Computed values

* MnScGe (#189): DFT-r2SCAN largest atomic moment 3.56 μB, magnetisation 0.00 T, size of the spin polarisation at Fermi level 0.00 %, lead of parallel spins over the best other order -52 meV per magnetic atom
* ZnAg₃F₆ (#14): DFT-r2SCAN (remark: the magnetic order is undecided) largest atomic moment 0.51 μB, magnetisation 0.09 T
* TaMnAg₆Se₈ (#216): DFT-r2SCAN largest atomic moment 2.89 μB, magnetisation 0.00 T, lead of parallel spins over the best other order -11 meV per magnetic atom
* Ru₃Cr (#194): DFT-r2SCAN largest atomic moment 2.39 μB, magnetisation 0.17 T, size of the spin polarisation at Fermi level 3 %, lead of parallel spins over the best other order 66 meV per magnetic atom
* Mn₅SiC (#63): DFT-r2SCAN largest atomic moment 3.68 μB, magnetisation 0.80 T, size of the spin polarisation at Fermi level 24 %, lead of parallel spins over the best other order -121 meV per magnetic atom; vs experiment: Mn5SiC (Cmc21): ordered moment = 2.42 μB (for Mn, the largest of six sites, at 4 K, by neutron diffraction, on a powder), net moment = 0.3 μB/atom (at 3 K, by magnetisation measurements, on a powder)
* La₂Sb (#139): r2SCAN+rVV10 (remark: the magnetic order is undecided) largest atomic moment 0.20 μB, magnetisation 0.10 T, size of the spin polarisation at Fermi level 12 %, lead of parallel spins over the best other order 3 meV per magnetic atom
* Mn5Co3 (Cmmm): r2SCAN+rVV10 largest atomic moment 3.33 μB, magnetisation 1.69 T, size of the spin polarisation at Fermi level 87 %
* In₂RhLa₅ (#140): r2SCAN+rVV10 largest atomic moment 0.22 μB, magnetisation 0.06 T, size of the spin polarisation at Fermi level 42 %
* AlCr4S8 (F-43m): DFT-r2SCAN largest atomic moment 2.65 μB, magnetisation 0.53 T, size of the spin polarisation at Fermi level 100 %, lead of parallel spins over the best other order 16 meV per magnetic atom
* Sr3LaMnCrO8 (Amm2): r2SCAN+U largest atomic moment 2.51 μB, magnetisation 0.00 T, lead of parallel spins over the best other order -89 meV per magnetic atom
* CoFe₆Si (#166): DFT-r2SCAN largest atomic moment 2.88 μB, magnetisation 2.19 T, size of the spin polarisation at Fermi level 40 %, lead of parallel spins over the best other order 44 meV per magnetic atom
* NiBiO₄ (#109): r2SCAN+U largest atomic moment 1.17 μB, magnetisation 0.17 T, lead of parallel spins over the best other order 39 meV per magnetic atom
* CoCe₃C₄ (#2): DFT-r2SCAN (remark: the magnetic order is undecided) largest atomic moment 0.80 μB, magnetisation 0.00 T, size of the spin polarisation at Fermi level 0.00 %, lead of parallel spins over the best other order -4 meV per magnetic atom
* NiLiC₃O₆ (#162): r2SCAN+U largest atomic moment 1.69 μB, magnetisation 0.00 T, lead of parallel spins over the best other order -20 meV per magnetic atom
* quadruple perovskite Fe₄Cu₃TmO₁₂: DFT-r2SCAN (remark: 4f moments left out) largest atomic moment 3.34 μB, magnetisation 0.85 T, size of the spin polarisation at Fermi level 75 %, lead of parallel spins over the best other order 16 meV per magnetic atom
* InNi₂SbO₆ (#146): r2SCAN+U largest atomic moment 1.69 μB, magnetisation 0.00 T, lead of parallel spins over the best other order -21 meV per magnetic atom; vs experiment: ordered moment = 1.89 μB (for Ni, at 1.7 K, by neutron diffraction, on a powder)
* Sr₂Fe₃SbP₆O₂₄ (#146): r2SCAN+U+rVV10 largest atomic moment 4.07 μB, magnetisation 0.13 T, lead of parallel spins over the best other order -10 meV per magnetic atom
* LiNiNbO4 (P4122): r2SCAN+U largest atomic moment 1.68 μB, magnetisation 0.00 T, lead of parallel spins over the best other order -2 meV per magnetic atom
* CuGa2O4 (I41/amd): r2SCAN+U largest atomic moment 0.74 μB, magnetisation 0.00 T, lead of parallel spins over the best other order -4 meV per magnetic atom
* NbTi₃ (#225): DFT-r2SCAN largest atomic moment 1.13 μB, magnetisation 0.00 T, size of the spin polarisation at Fermi level 0.00 %
* patronite vanadium tetrasulphide (#15): r2SCAN+rVV10 largest atomic moment 0.96 μB, magnetisation 0.00 T, lead of parallel spins over the best other order -117 meV per magnetic atom
* FeMn₃Ge₂ (#38): DFT-r2SCAN largest atomic moment 3.62 μB, magnetisation 0.00 T, size of the spin polarisation at Fermi level 0.00 %, lead of parallel spins over the best other order -31 meV per magnetic atom
* V₂ScO₆ (#8): r2SCAN+U largest atomic moment 0.70 μB, magnetisation 0.00 T, lead of parallel spins over the best other order -19 meV per magnetic atom
* CoTc₂ (#63): DFT-r2SCAN largest atomic moment 1.48 μB, magnetisation 0.00 T, size of the spin polarisation at Fermi level 0.00 %, lead of parallel spins over the best other order -9 meV per magnetic atom